Calculated properties

r2SCAN gives orthorhombic Mn2TiSi6 in #21 a bulk modulus of 127 GPa. As measured, PdF3 (phase not stated) has a saturation moment per atom of 0.225 μB (4.2 K). As measured, PdF3 (R-3) has an ordered moment of 1.75 μB (powder, for Pd, neutron diffraction). r2SCAN gives PdF3 in R-3c a largest atomic moment of 0.68 μB, a magnetisation of 0.23 T, a size of the spin polarisation at Fermi level of 100 % and a lead of parallel spins over the best other order of 12 meV per magnetic atom. HSE06 gives trigonal Mo2RbCs3O8 in #164 an energy of formation of -2.1 eV/atom. PBE force theorem gives cubic Fe7As in #229 (transition: Curie) a Curie-Weiss temperature by the force theorem of 1817 K, a magnon bandwidth by the force theorem of 774 meV and a spin-wave stiffness by the force theorem of 248 meV Å². r²SCAN+U+rVV10 predicts that K2Mo2O5(C2O4)2·2H2O in P21/c has an energy of formation of -1.6 eV/atom. r2SCAN predicts that tetragonal Ir2NpSi2 in #129 has a net moment of 0.0 μB/atom. r2SCAN predicts that tetragonal Ti2H5 in #123 has a volume of 6 Å³/atom. r2SCAN predicts that orthorhombic VScB4 in #65 has a density of 4.20 g/cm³, an energy above competing phases of 82 meV/atom, a cohesive energy of 6.38 eV/atom and a states at Fermi level of 0.13 per eV per atom. r2SCAN predicts that tetragonal ZnSr2N2 in #139 has a density of 4.70 g/cm³, an energy above competing phases of -150 meV/atom and a cohesive energy of 3.65 eV/atom. r²SCAN+D4 gives triclinic As2TeSe2 in #1 a density of 5.00 g/cm³. PET-MAD, harmonic (on a structure that the potential relaxed and DFT didn't) gives KSb3F10 in Cm a lowest optical phonon at Γ (negative if imaginary) by a learned potential of 21 cm⁻¹, a highest phonon at Γ without the LO shift by a learned potential of 564 cm⁻¹, a lowest phonon among the waves that double the cell (negative if imaginary) by a learned potential of -16 cm⁻¹, a most imaginary phonon (negative, or 0 if there is none) by a learned potential of -17 cm⁻¹ and a top of the phonon spectrum by a learned potential of 587 cm⁻¹. r2SCAN gives monoclinic ThCu2SrS4 in #7 an energy of formation of -1.6 eV/atom. r²SCAN+rVV10 gives cubic CaSrO2 in #227 a net moment of 0.0 μB/atom. r²SCAN+rVV10 predicts that monoclinic Sc3Pd2Rb3Se10 in #8 has a computed band gap of 0.4 eV. As measured, FeF2 (rutile, P42/mnm) has a formation enthalpy of -2.43 eV/atom. r²SCAN+U predicts that orthorhombic FeF2 in #70 has an energy of formation of -2.5 eV/atom. PBE gives tetragonal CuCaN in #139 an energy of formation of -0.5 eV/atom. r2SCAN predicts that monoclinic Ni4CdNa3O8 in #12 (remark: the magnetic order is undecided) has a largest atomic moment of 1.54 μB, a magnetisation of 0.01 T, a size of the spin polarisation at Fermi level of 57 % and a lead of parallel spins over the best other order of -2 meV per magnetic atom. r2SCAN gives double perovskite WZnCa2O6 an energy of formation of -2.7 eV/atom. r2SCAN predicts that MnPd2Sn3 in P-4m2 has a computed band gap of 0.0 eV. r2SCAN gives monoclinic Ni2K5O6 in #12 a density of 3.10 g/cm³, an energy above competing phases of 29 meV/atom and a cohesive energy of 3.66 eV/atom. Experimentally, SnCoCu2Se4 (I-42m) has a Young's modulus of 60.2 GPa (polycrystal, 97% dense, from ultrasonic speeds of sound). r2SCAN predicts that stannite SnCoCu2Se4 has a shear modulus of 27 GPa and a Young's modulus of 71 GPa. PBE+D3 gives triclinic C3H4SeS in #2 a net moment of 0.0 μB/atom. r2SCAN predicts that CsK2Na2 in I4/mmm has a volume of 71 Å³/atom. r²SCAN+rVV10 gives trigonal Eu2PO3N in #164 a largest atomic moment of 6.83 μB, a magnetisation of 1.64 T, a size of the spin polarisation at Fermi level of 100 % and a lead of parallel spins over the best other order of 5 meV per magnetic atom.